r²SCAN+rVV10 run on HfZr4N4 (I4/m), (310) surface finished: WF = 2.76 eV
r²SCAN+rVV10 run on Cu8Mg16PtIn7Se32 (P1, No. 1) finished: net spin moment = 0.00 μ_B/atom
r²SCAN run on Gd4Mg3Rh2 (P2/m) finished: E_surf for the lowest-energy termination of the most easily formed face = 0.81 J m⁻²
r²SCAN run on Fe8Co2Si (R-3m, No. 166) finished: bulk modulus = 181 GPa
r²SCAN run on Ta3W5 (Im-3m, No. 229) finished: net spin moment = 0.00 μ_B/atom
r²SCAN+rVV10 run on SiPN3 (Cc, No. 9) finished: net spin moment = 0.00 μ_B/atom
r²SCAN run on FeCo10B3 (Fm-3m, No. 225), C interstitial (C_i) finished: C–host binding energy for a single guest atom = -1.17 eV, excess volume of the cell with one added C atom over the pristine cell = 2.8 Å3, total magnetic moment of the cell with one extra C atom relative to the pristine cell = -3.47 μ_B
r²SCAN run on Nb4VSe8 (P63/mmc, No. 194) finished: ρ_calc = 6.49 g/cm³, decomposition energy (negative if stable) = -10 meV atom⁻¹, atomization energy per atom = 4.99 eV/atom, electronic density of states at the Fermi level N(EF) = 0.40 per eV per atom
r²SCAN run on NiSi3P4 (I-42m) finished: ρ_calc = 3.20 g/cm³, decomposition energy (negative if stable) = -14 meV atom⁻¹, atomization energy per atom = 4.32 eV/atom
a learned potential, on slabs that it relaxed and DFT didn't run on Ca6Pb5 (Ibam, No. 72) finished: weighted surface energy ⟨γ⟩ from the Wulff construction (slabs optimised with an ML potential, not with DFT) = 0.67 J m⁻², surface area share of the dominant form in the equilibrium morphology (slabs relaxed by ML potential, not DFT) = 24 %, flatness of the Wulff construction from slabs optimized with a machine-learned interatomic potential and not with DFT = 1.236, elongation of the Wulff construction from slabs optimized with a machine learning interatomic potential but not with DFT = 1.06, ECS sphericity from MLFF-relaxed slabs without DFT relaxation = 0.96
r²SCAN+rVV10 run on Hf2Sb3Te (Cm, No. 8) finished: E_surf for the lowest-energy termination of the most easily formed face = 0.92 J m⁻²
r²SCAN run on YNiGa4 (Cmcm), (112) surface finished: adsorption energy E_ads of H at the r2SCAN level = -0.53 eV, adsorption energy E_ads of N at the r2SCAN level = -0.47 eV, E_ads(H) − E_ads(N) (r2SCAN) = -0.06 eV
r²SCAN+rVV10 run on V5Ge3 (I4/mcm), (101) surface finished: surface formation energy = 2.08 J m⁻²
HSE06 run on BaCu2SnS4 (P3121, No. 152) finished: theoretical E_gap = 1.64 eV; vs experiment: band gap 1.96 eV (powder, 295 K, diffuse reflectance)
HSE06 run on SrHgSiSe4 (Ama2, No. 40) finished: theoretical minimum direct energy gap = 2.56 eV, theoretical band gap with SOC = 2.38 eV
HSE06 run on NaTe (Pbcn, No. 60) finished: theoretical E_gap = 1.03 eV
DD-r²SCANH with spin-orbit coupling run on Sc6MoO12 (R-3, No. 148) finished: theoretical E_gap = 4.33 eV
the study of a defect in HSE06 (with r²SCAN's lattice and size correction) run on Zn3Se2S (Cc, No. 9), vanadium incorporated on the Zn sublattice finished: donor level below the CBM (HSE06) = 1.28 eV, depth of the deepest CTL from the closest band edge (HSE06 hybrid functional) = 1.28 eV
r²SCAN, against HSE06's band edges run on MgMo2O7 (P21/c, No. 14), F interstitial (F_i) finished: donor ionization energy ΔED from the conduction band edge = 3.85 eV, defect acceptor level above the valence band edge = 1.92 eV, depth of the deepest CTL from the closest band edge = 1.92 eV
an optimally tuned hybrid (PBE-based) run on La3BiO6 (R-3, No. 148) finished: tuned short-range Hartree–Fock exchange fraction = 21.3 %, Wannier spread Ω of the orbital used for tuning = 1.45 Å²
r²SCAN run on PtSnS (P213, No. 198) finished: G = 66 GPa, Young's modulus (Y) = 169 GPa
r²SCAN run on LiInF4 (Pbcn, No. 60) finished: hole polaron level above the VBM = 4.36 eV, EST(h⁺) = 1.76 eV
r²SCAN+rVV10 run on TlBrCl (Fmm2), (100) surface finished: surface formation energy = 0.13 J m⁻²
r²SCAN run on Zn2Si2SbAs3 (C2), (001) surface finished: valence band maximum below the vacuum level = 4.83 eV